At the r2SCAN level, Mn7Ni4Al5 (P4mm) shows a K_0 of 107 GPa.
At the r2SCAN level, BeSiP2 (I-42d) shows a K_0 of 100 GPa.
According to r2SCAN, NbGaSi (Cmcm) has a K_0 of 159 GPa.
According to r²SCAN+rVV10, RbCdCl3 (rubidium cadmium chloride) (Pnma) has a K_0 of 25 GPa.
At the r²SCAN+rVV10 level, ordered CdIn3SnAs0.5P4.5 (P1) shows a K_0 of 68 GPa.
According to r²SCAN+rVV10, BeSiN2 (Pmc21) has a K_0 of 244 GPa.
According to r2SCAN, LuSAG (Lu3Sc2Al3O12) has a K_0 of 178 GPa.
At the r2SCAN level, V5MoN6 (P-62m) shows a K_0 of 360 GPa.
At the r2SCAN level, Ta6Nb4O7 (I4/mmm) shows a K_0 of 252 GPa.
According to r2SCAN, tetragonal strontium molybdate has a K_0 of 73 GPa. In the lab, it shows a bulk modulus of 73 GPa (from elastic constants compiled in Landolt-Börnstein).
At the r2SCAN level, Ta3Mo5C4N4 (Pmm2) shows a K_0 of 363 GPa.
At the r2SCAN level, CuB3SeS3 (C2/m) shows a K_0 of 89 GPa.